Calculated properties

DFT-HSE06 predicts that a (0 0 1) slab of Sn$_{2}$In (space group I4/mmm, No. 139) (slab thickness = 14.7 Å) (remark: doubtful) has an E$_{vac}$ − E$_{F}$ of 4.12 eV.

DFT-r2SCAN predicts that the (110) surface of Ca2GaSi (space group Amm2) (8.9 Å film) has a density of states within about 0.2 eV of the Fermi energy of 0.500 states/eV per atom.

r2SCAN+D3(BJ) predicts that a Re-for-Se substitution (site 1 of 3) in hafnium triselenide (space group P21/m, monoclinic) (site fraction 1/24) has a calculated gap between the highest occupied and lowest unoccupied levels of 0.000 eV.

DFT-HSE06 gives a Ga$_\text{Ge}$ center in Pt$_{3}$Ge$_{2}$Si$_{2}$ (space group P$\bar{1}$, No. 2) (site fraction 1/10) a density of states within about 0.4 eV of the Fermi energy of 0.247 states/eV per atom.

EAM (force field) gives fct PtFe an atomic volume of 12.8 Å³/atom. Measurements on PtFe (P4/mmm) find a volume of 13.80 Å³/atom (diffraction).

DFT-PBEsol predicts that GaPd$_{6}$Ba$_{2}$As (space group R$\bar{3}$m, No. 166) (remark: without LO-TO splitting) has an ω$_{max}$(Γ) of 289 cm-1.

DFT (LDA) gives Sc$_{2}$AsPO$_{6}$ (space group R3m, No. 160) a conduction-band effective mass of 1.52 m_e.

r2SCAN+D3(BJ)-ATM+SOC predicts that a (1 0 1) slab of Al$_{4}$AuPd (space group P4/mmm, No. 123) (slab thickness = 10.3 Å) (remark: doubtful: it includes the strain energy of another functional's geometry) has a γ$_{surf}$ of 1.39 J/m2.

DFT-PBEsol gives a (1 1 0) slab of AgBa$_{5}$ (space group P4/mmm, No. 123) (slab thickness = 5.9 Å) a density of states within about 0.2 eV of the Fermi energy of 1.437 states/eV per atom.

HISS gives Ga$_{2}$S$_{3}$ (space group Cmc2$_{1}$, No. 36) (remark: doubtful) a conduction-band effective mass of 0.57 m_e.

vdW-DF-cx predicts that Ga substituting for Zn (12-fold site) in Hf3Zn3N (space group Fd-3m) (1 in 12) (remark: doubtful: it includes the strain energy of another functional's geometry) has an energy of substitution of -0.23 eV.

DFT-PBEsol gives Ge$_{2}$Si$_{2}$C (space group Cm, No. 8) a density of states within about 0.2 eV of the Fermi energy of 0.062 states/eV per atom.

DFT-PBEsol predicts that a neutral V$_\text{O}$ center (site 1 of 5) in W$_{2}$AgErO$_{8}$ (space group C2/m, No. 12) (24-atom cell, chemical potentials of the pure elements) has a ΔE$_{f}$ of 3.95 eV.

DFT-PBEsol gives a (0 0 1) slab of Ni$_{2}$Mo (space group I4/mmm, No. 139) (slab thickness = 16.1 Å) an E$_{vac}$ − E$_{F}$ of 4.35 eV.

WC gives ZrTaCo4 (space group F-43m) (remark: doubtful: it includes the strain energy of another functional's geometry) a formation energy of -0.29 eV atom⁻¹.

DFT-HSE06 predicts that a neutral Cu interstitial in In6AlAs5Sb2 (space group P1) (28-atom cell, from the pure elements) (remark: doubtful: it includes the strain energy of another functional's geometry) has a ΔE$_{f}$ of 1.62 eV.

DFT-r2SCAN predicts that a neutral Sb$_\text{i}$ center in GaIn$_{5}$As$_{2}$Sb$_{4}$ (space group Pm, No. 6) (24-atom cell, chemical potentials of the pure elements) (remark: doubtful: it includes the strain energy of another functional's geometry) has a ΔE$_{f}$ of 1.36 eV.

DFT-PBEsol gives a (1 0 0) slab of ZnBeS$_{2}$ (space group Pmn2$_{1}$, No. 31) (slab thickness = 10.8 Å) a calculated minimum vertical band gap of 2.930 eV.

rev-vdW-DF2 gives an As$_\text{Se}$ center (next to 3 Ti) in MoTiSe$_{2}$Te$_{2}$ (space group P3m1, No. 156) (site fraction 1/8) an energy of substitution of 1.50 eV.

DFT-HSE06 predicts that a (1 1 0) slab of SrGeF$_{6}$ (space group Fm$\bar{3}$m, No. 225) (slab thickness = 14.9 Å) has a calculated electronic band gap of 6.99 eV.

DFT-PBEsol predicts that a (100) thin film of NiCo$_{2}$Ta (thickness ≈ 9 Å, Cu substituted for the outermost Co) has a magnetization M of 0.09 μB/atom.

DFT-HSE06 gives a (1 0 0) slab of Ru$_{2}$SrGeAs (space group I4mm, No. 107) (slab thickness = 6.3 Å) (remark: doubtful: it includes the strain energy of another functional's geometry) a γ$_{surf}$ of 1.66 J/m2.

MACE-MPA-0 (machine-learned potential) predicts that the (100) surface of CaCo2As2 (space group P4/nmm) (4.0 Å film) has a γ$_{surf}$ of 0.84 J/m2.

PET-OMat-S+D3(BJ) (machine-learned potential) gives a P$_\text{Te}$ center (site 1 of 3) in Mo$_{4}$Se$_{5}$Te$_{3}$ (space group P1, No. 1) (site fraction 1/6) an energy of substitution of 0.35 eV.

r2SCAN+SOC gives the (110) surface of MgIrAgIn (space group F-43m) (9.1 Å film) an E$_{vac}$ − E$_{F}$ of 4.31 eV.

DFT-r2SCAN gives a (1 0 0) slab of CuPt$_{2}$ (space group Cmcm, No. 63) (slab thickness = 5.6 Å) a γ$_{surf}$ of 2.05 J/m2.

DFT-r2SCAN predicts that a Ge$_\text{Sb}$ center in NiSbS (space group P2$_{1}$3, No. 198) (site fraction 1/8) has a lattice constant a of 5.895 Å, an average bond length at the dopant site (4 nearest neighbors) of 2.453 Å and a change in average atomic volume of -1.802 %.

rev-vdW-DF2 gives a (11$\bar{2}$0) slab of In$_{5}$AsSb$_{4}$ (space group R$\bar{3}$m, No. 166) (slab thickness = 6.3 Å) an E$_{vac}$ − E$_{F}$ of 4.15 eV.

HISS predicts that Hf$_{4}$CN$_{2}$ (space group P1, No. 1) has a calculated electronic band gap of 0.00 eV.

rev-vdW-DF2 gives a (1 0 0) slab of ZnCo$_{2}$Sc$_{2}$ (space group Immm, No. 71) (slab thickness = 11.8 Å) a density of states within about 0.2 eV of the Fermi energy of 0.750 states/eV per atom.

HISS+SOC gives the (010) surface of BaScCuTe3 (space group P21/m) (8.5 Å film) a calculated minimum vertical band gap of 2.197 eV.

mBEEF gives Cu2Al (space group Cmcm) (remark: doubtful: it includes the strain energy of another functional's geometry) a formation energy of -0.29 eV atom⁻¹. When Cu2Al (phase not stated) is measured, the formation enthalpy is -16.5 kcal/mol (298 K).